{"formula": "AlGaInSb3", "sg": "Cm", "case": "v_Sb× defect (next to 1 Al, 1 Ga and 2 In), 36-site supercell, all Δμ = 0 relative to the elemental phases", "xc": "DFT (LDA)", "remark": "doubtful: it includes the strain energy of another functional's geometry", "E_form [eV]": 2.80}
{"formula": "orthorhombic indium monosulfide(001)", "case": "7.9 Å slab", "experimental value": "bulk InS (orthorhombic, Pnnm): smallest direct gap = 2.58 eV (single crystal, 10 K, optical absorption)", "xc": "HSE06@PBE", "calculated minimum direct energy gap [eV]": 2.043}
{"formula": "LiNaGeTeO6", "sg": "R3", "xc": "B3LYP", "calculated band gap [eV]": 5.05}
{"formula": "omega-phase hafnium(0001)", "case": "16.2 Å slab", "xc": "MS2", "remark": "doubtful: it includes the strain energy of another functional's geometry", "γ_surf [J/m^2]": 1.91}
{"formula": "gamma-titanium aluminide(110)", "case": "6.0 Å slab", "xc": "DFT-PBE", "D(E) averaged from about 0.2 eV below to about 0.2 eV above EF [states/eV per atom]": 1.314}
{"formula": "NiAs-type chromium monotelluride", "case": "Br_Te defect, dopant: Br, 5.56%", "xc": "DFT-PBEsol", "D(E) averaged from about 0.4 eV below to about 0.4 eV above EF [states/eV per atom]": 0.669, "spin polarisation in the vicinity of the Fermi level [%]": 34.18, "net spin magnetization integrated over the cell [μ_B]": 63.72, "largest on-site spin moment [μ_B]": 3.375}
{"formula": "ordered Hf0.8Ti0.2N", "sg": "R-3m", "xc": "revPBE", "D(E) averaged from about 0.4 eV below to about 0.4 eV above EF [states/eV per atom]": 0.340}
{"formula": "ordered Hf0.5Ti0.5Si", "case": "(100)-cut slab, ~7 Å thick, indexed on the ordered crystal's axes, outermost Ti replaced by V", "xc": "DFT-PBE", "calculated band gap [eV]": 0.00}
{"formula": "corundum-type indium(III) oxide(0001)", "case": "4.8 Å slab", "xc": "DFT (LDA)", "γ_surf [J/m^2]": 1.52}
{"formula": "AuInSe2", "case": "neutral Au vacancy in a sheet, 36-atom cell", "xc": "DFT-PBE", "remark": "doubtful", "vacuum work function [eV]": 4.66}
{"formula": "low cristobalite (silicon dioxide)", "case": "(100) face, 10.2 Å slab", "experimental value": "SiO2 (amorphous): ionisation energy = 9.4 eV", "xc": "DFT (LDA)", "ionization potential (IP) [eV]": 7.44}
{"formula": "ordered GaSe0.25S0.75", "sg": "Cm", "case": "free-standing 2D crystal, 3-layer stack", "xc": "r2SCAN+D3(BJ)", "average electron effective mass [m0]": 0.24}